B2 VRu, +2% equibiaxial strain in (110)
functional: MS1
volume: 13.6 Å3/atom
experimental value: unstrained VRu (Pm-3m): volume = 13.37 Å³/atom (diffraction)

Mg4NbSO4 in I4/m, No. 87
functional: GGA-PBEsol
volume: 11.3 Å3/atom

H2HgNCl in Pmma
functional: MACE-MPA-0+D3(BJ) (machine-learned potential)
volume: 15.7 Å3/atom

MgCd3Hg2Se6 in P3m1, No. 156
functional: N12
volume: 28.4 Å3/atom